Calculated properties

(10-11)-oriented rhombohedral GeSb2Se2Te2 surface (R-3m, #166), 11.0 Å film
functional: GGA-PBEsol
electron affinity: 4.46 eV

(11-20)-oriented trigonal PtSeTe surface (P3m1, #156), 3.9 Å film
functional: GGA-PBEsol
electron affinity: 4.15 eV

Sb2SSeTe (R3m), sheet, 3 layers
functional: HSE06@PBE
remark: doubtful
electron affinity: 4.30 eV

(001)-oriented NaCl-type calcium monotelluride surface, 18.9 Å film
functional: PBEsol+D3(BJ)
electron affinity: 3.14 eV
experimental value: CaTe (Fm-3m): electron affinity 3.53 eV (temperature dependence of conductivity and thermionic emission)

W3SeS5, sheet
functional: DFT-LDA
remark: doubtful
electron affinity: 4.05 eV

(11-20)-oriented rhombohedral HfSiC2 surface (R3m, #160), 9.8 Å film
functional: DFT-LDA
electron affinity: 3.27 eV

rhombohedral Sb2STe2 (R3m, #160), 2D slab, 2 layers
functional: HSE06@PBE
remark: doubtful
electron affinity: 5.16 eV

trigonal WSSe (P-3m1, #164), 2D slab, 2 layers
functional: PBE+D3(BJ)
electron affinity: 3.41 eV